Calculated properties

When Lu2C in P-3m1 is calculated with r2SCAN meta-GGA, the cell volume per atom is 20.9 Å^3/atom.
When C10H14O4Pt (P-1) is measured, the volume is 9.54 Å³/atom (200 K, diffraction). When C10H14O4Pt in P-1 is calculated with rVV10, the cell volume per atom is 9.2 Å^3/atom.
We ran DFT (PBEsol) on MoCu8 in I4/mmm and found that its cell volume per atom is 12.1 Å^3/atom.
When Na3PO4 in I-42m is calculated with r2SCAN meta-GGA, the cell volume per atom is 13.4 Å^3/atom.
Experimentally, C10HgMn2O10 (P-1) at ambient pressure has a volume of 16.19 Å³/atom (diffraction). We ran r²SCAN+rVV10 on C10HgMn2O10 in P-1 (at 4.5 GPa) and found that its cell volume per atom is 12.4 Å^3/atom.
When Zn2MgBa in R3m (uniaxial [0001] strain of +1%) is calculated with r²SCAN+SOC, the cell volume per atom is 27.7 Å^3/atom.
We ran MACE-MPA-0 (machine-learned potential) on Cs2KVI6 in Fm-3m and found that its cell volume per atom is 47.8 Å^3/atom.
We ran HSE06 hybrid DFT on CoPtFeMn in Imm2 (uniaxial [100] strain of -1.2%) (remark: doubtful: it relaxed to a cell whose proportions differ from the given one's by over 8%) and found that its cell volume per atom is 14.1 Å^3/atom.
When SnInCu6 in P-6m2 (-1.5% (0001) biaxial strain) is calculated with PET-OMat-S (machine-learned potential), the cell volume per atom is 14.1 Å^3/atom.
We ran r2SCAN meta-GGA on Tl4MnSnF12 in R-3m (+1% biaxial strain in the (0001) plane) and found that its cell volume per atom is 17.5 Å^3/atom.
When AlAg2Ti in P4/mmm is calculated with HISS, the cell volume per atom is 16.9 Å^3/atom.
We ran DFT (PBEsol) on VCuO3 in Im-3 (-1% (001) biaxial strain) and found that its cell volume per atom is 9.2 Å^3/atom.